Computed values

[HSEsol] ZrTe₂, two-dimensional (2D) nanosheet: calculated VBM–CBM gap = 0.00 eV
[PBE+D3(BJ)] MoSSe (P6̄m2, no. 187), +2% biaxial strain in (0001), no Poisson relaxation: mean nearest-neighbour (NN) spacing = 2.479 Å, minimum first-shell coordination distance d_min of Mo = 2.430 Å, d_max from Mo to its first coordination shell = 2.528 Å
[HSE06@PBE] Na₅YSe₂S₂ (P2₁, no. 4): calculated VBM–CBM gap = 3.49 eV
[LDA] BiPS₄ (I4̄, no. 82), cell parameters taken from InPS₄ (remark: without LO-TO splitting): top zone-centre optical mode = 539 1/cm
[MACE-MPA-0 (machine-learned potential)] BaCd2O3 (Cmmm), at 2 GPa: atomic volume = 18.2 Å³/atom
[MACE-MPA-0 (machine-learned potential)] Bi₂RuFeO₆ (R3, no. 146): B0 = 101 GPa
[optB86b-vdW] TiVW₂ (P2/m, no. 10): density of states N(E) averaged over approximately EF ± 0.2 eV = 1.236 states/eV per atom
[optB86b-vdW+U] BaSrHf2O6 (Fm-3m): CBM effective mass = 0.47 m_e
[PBE] MnNiAl₂ (P4/mmm, no. 123): total magnetic moment per atom = 0.28 μ_B/atom; vs expt.: Ni0.5Mn0.5Al (alloy, Pm-3m): saturation moment per atom = 0.385 μB (4 K, vibrating sample magnetometry)
[LDA] ferroelectric LiNbO₃ (R3c, no. 161): direction-averaged hole mass mh (harmonic mean) = 1.853 m_e
[PBE] Pb₂ZrTiO₆ (P4mm, no. 99): ΔE (vs. Pmm2 phase) = -7.69 meV per atom
[rev-vdW-DF2] WZrTe₄ (P6̄m2, no. 187): atomic volume = 27.6 Å³/atom